{"compound": "Au2YMg2", "space_group": "I4/mmm", "system": "(100) surface, 4.0 Å film", "method": "HSE06", "electronic density of states near the Fermi level (within about 0.2 eV) [states/eV per atom]": 0.618}
{"compound": "CaScSe2", "space_group": "P4/nmm", "system": "(100) surface, 9.9 Å film", "method": "vdW-DF-cx", "remark": "doubtful", "electronic density of states near the Fermi level (within about 0.2 eV) [states/eV per atom]": 0.599}
{"compound": "Cd3Zr", "space_group": "Pm-3m", "method": "HSE03", "electronic density of states near the Fermi level (within about 0.2 eV) [states/eV per atom]": 0.720, "Fermi-surface average of vF [10⁵ m/s]": 4.438}
{"compound": "AlFe", "space_group": "Imma", "method": "LDA", "electronic density of states near the Fermi level (within about 0.2 eV) [states/eV per atom]": 0.909, "Fermi-surface average of vF [10⁵ m/s]": 2.664, "spin polarisation near the Fermi level [%]": -41.98, "largest local magnetic moment (spin contribution) [μB]": 1.757, "measured": "AlFe (Pm-3m): ordered moment 0 μB (for Fe)"}
{"compound": "Bi2SnAu2", "space_group": "P21/m", "system": "(010) surface, 8.6 Å film", "method": "r2SCAN", "remark": "doubtful", "electronic density of states near the Fermi level (within about 0.2 eV) [states/eV per atom]": 0.347}
{"compound": "ZnZr5", "space_group": "P4/mmm", "system": "(110) surface, 4.5 Å film", "method": "r²SCAN+rVV10+SOC", "electronic density of states near the Fermi level (within about 0.2 eV) [states/eV per atom]": 1.183}
{"compound": "AlCu2", "space_group": "Cmcm", "system": "(001) surface, 8.5 Å film", "method": "PBEsol", "electronic density of states near the Fermi level (within about 0.2 eV) [states/eV per atom]": 0.374}
{"compound": "VMnSb2O8", "space_group": "Cmmm", "system": "(100) surface, 9.7 Å film", "method": "SOGGA", "electronic density of states near the Fermi level (within about 0.2 eV) [states/eV per atom]": 0.320, "spin polarisation near the Fermi level [%]": 77.76, "largest local magnetic moment (spin contribution) [μB]": 3.128}
{"compound": "alpha-MoB", "system": "(100) surface, 4.7 Å film", "method": "HSE12s", "electronic density of states near the Fermi level (within about 0.2 eV) [states/eV per atom]": 0.528}
{"compound": "RuRh3Co2", "space_group": "P3m1", "system": "(11-20) surface, 6.6 Å film", "method": "HISS", "electronic density of states near the Fermi level (within about 0.2 eV) [states/eV per atom]": 0.281, "spin polarisation near the Fermi level [%]": 0.04, "largest local magnetic moment (spin contribution) [μB]": 2.286}
{"compound": "In3Pt2La3", "space_group": "P-62m", "system": "(10-10) surface, 20.2 Å film", "method": "AM05", "remark": "doubtful", "electronic density of states near the Fermi level (within about 0.2 eV) [states/eV per atom]": 0.697}
{"compound": "VHf4C5", "system": "(001)-oriented film, about 11 Å thick ({100} on the underlying cubic axes), with B for the outermost C", "method": "r2SCAN", "remark": "doubtful", "electronic density of states near the Fermi level (within about 0.2 eV) [states/eV per atom]": 0.342}